{"formula": "ZrSi3C4", "sg": "P3m1", "xc": "GFN1-xTB (tight binding)", "remark": "without LO-TO splitting", "highest phonon wavenumber at q = 0 (without LO–TO splitting) [cm⁻¹]": 821}
{"formula": "TiTa5C6", "sg": "Cmmm", "xc": "PET-MAD-S 1.6 (machine-learned potential)", "lowest optical-branch frequency at the BZ center (negative for an imaginary mode) [cm⁻¹]": 86.46}
{"formula": "NiBaOSe", "sg": "Cmcm", "case": "-0.5% uniaxial strain along [100]", "xc": "GGA-PBE", "density of electronic states g(E) within roughly 0.2 eV on either side of the Fermi level [states/eV per atom]": 0.715, "elastic strain energy [meV/atom]": 0.195, "stress along the uniaxial loading direction (positive for tension) [GPa]": -0.356}
{"formula": "NaLiNbO2", "sg": "P3m1", "case": "at 5 GPa", "xc": "GGA-PBE", "average volume per atom [Å^3/atom]": 12}
{"formula": "Al2Ga2N3As", "sg": "P3m1", "case": "+3.6% shear strain between [0001] and [1-100]", "xc": "SCAN", "theoretical Eg [eV]": 0.0}
{"formula": "Pb4C3Ge", "sg": "P-43m", "case": "+0.75% uniaxial strain along [110]", "xc": "GGA-PBE", "average volume per atom [Å^3/atom]": 22}
{"formula": "C40 tantalum digermanide", "case": "+0.5% uniaxial strain along [0001]", "xc": "GGA-PBEsol", "density of electronic states g(E) within roughly 0.2 eV on either side of the Fermi level [states/eV per atom]": 0.373, "elastic strain energy [meV/atom]": 0.477, "stress along the uniaxial loading direction (positive for tension) [GPa]": 2.002}
{"formula": "ordered Sc0.6In0.4N", "sg": "I4/mmm", "case": "+1.5% biaxial strain in the (110) plane", "xc": "GGA-PBEsol", "εzz (z normal to the (110) plane) [%]": -1.000}
{"formula": "AlTiBi2O6", "sg": "R3", "xc": "PET-OMat-S (machine-learned potential)", "average volume per atom [Å^3/atom]": 12}
{"formula": "AlTi3B", "sg": "Pm-3m", "xc": "WC", "density of electronic states g(E) within roughly 0.2 eV on either side of the Fermi level [states/eV per atom]": 0.616}
{"formula": "alpha-rhombohedral boron", "case": "-1.6% biaxial strain in the (10-10) plane", "xc": "GGA-PBEsol", "length of lattice vector c [angstrom]": 12.30, "mass density [g/cm³]": 2.576, "mean nearest-neighbour (NN) spacing [angstrom]": 1.705, "smallest first-neighbour distance of boron [angstrom]": 1.644, "first-shell B bond distance (max.) [angstrom]": 1.993, "εzz (z normal to the (10-10) plane) [%]": 0.532, "measured": "unstrained B (phase not stated): density 2.34 g/cm³ (298 K); unstrained B (α-rhombohedral, R-3m): a = 4.908, c = 12.567 Å (hexagonal axes)"}
{"formula": "GaAlIn4As4Sb2", "sg": "P3m1", "case": "-2.4% uniaxial strain along [1-100]", "xc": "r²SCAN", "average volume per atom [Å^3/atom]": 28}
{"formula": "tetragonal barium tetrafluorostannate", "case": "+1% uniaxial strain along [110]", "xc": "PET-OMat-S+D3(BJ) (machine-learned potential)", "elastic strain energy [meV/atom]": 0.204, "stress along the uniaxial loading direction (positive for tension) [GPa]": 0.371}
{"formula": "SnHf2GeO8", "sg": "Immm", "case": "+1.2% uniaxial strain along [100]", "xc": "SevenNet-l3i5+D3(BJ) (machine-learned potential)", "elastic strain energy [meV/atom]": 1.680, "stress along the uniaxial loading direction (positive for tension) [GPa]": 3.791}
{"formula": "CsCl-type LiAu", "sg": "Pm-3m", "case": "+3.6% shear strain between [001] and [110]", "xc": "GGA-PBEsol", "mean nearest-neighbour (NN) spacing [angstrom]": 2.602, "smallest first-neighbour distance of gold [angstrom]": 2.602, "first-shell Au bond distance (max.) [angstrom]": 2.692}
{"formula": "CaCl2 (calcium chloride)", "sg": "Fm-3m", "case": "+3% biaxial strain in the (001) plane", "xc": "AM05", "average volume per atom [Å^3/atom]": 26, "measured": "unstrained CaCl2 (Pnnm): volume 28.09 Å³/atom (diffraction)"}
{"formula": "1T-tin(IV) selenide", "sg": "P-3m1", "case": "-1.5% biaxial strain in the (0001) plane, other dimensions held", "xc": "LDA", "elastic strain energy [meV/atom]": 5.302, "⟨σ∥⟩ (tension positive) [GPa]": -2.372}
{"formula": "VLaLiO4", "sg": "P4/nmm", "case": "spins ferromagnetic", "xc": "r2SCAN+rVV10", "remark": "doubtful: it relaxed to a cell whose proportions differ from the given one's by over 8%", "enthalpy of formation [eV/atom]": -3.0}
{"formula": "2H-tin(IV) sulfide", "case": "-1.2% uniaxial strain along [1-100]", "xc": "HSE06@PBE", "theoretical Eg [eV]": 2.0, "measured": "unstrained SnS2 (berndtite, P-3m1): band gap 2.1 eV"}
{"formula": "Li2TaNbO6", "sg": "R3", "case": "+3.6% biaxial strain in the (0001) plane, other dimensions held", "xc": "GGA-PBE", "mean nearest-neighbour (NN) spacing [angstrom]": 1.974, "smallest first-neighbour distance of tantalum [angstrom]": 1.915, "first-shell Ta bond distance (max.) [angstrom]": 2.145}
{"formula": "Sn2HfPb3O9", "sg": "Cmmm", "xc": "r²SCAN", "remark": "doubtful: it includes the strain energy of another functional's geometry", "enthalpy of formation [eV/atom]": -2.0}
{"formula": "PbSi2", "sg": "C2/m", "case": "+0.8% biaxial strain in the (001) plane", "xc": "PET-OMat-S (machine-learned potential)", "elastic strain energy [meV/atom]": 1.052, "⟨σ∥⟩ (tension positive) [GPa]": 0.787}
{"formula": "CdSrBaAs2", "sg": "P3m1", "xc": "GGA-PBE", "remark": "without LO-TO splitting", "highest phonon wavenumber at q = 0 (without LO–TO splitting) [cm⁻¹]": 158}
{"formula": "FeNi", "sg": "Pm-3m", "xc": "r2SCAN+rVV10", "average volume per atom [Å^3/atom]": 11, "measured": "FeNi (P4/mmm): volume 11.49 Å³/atom (diffraction)"}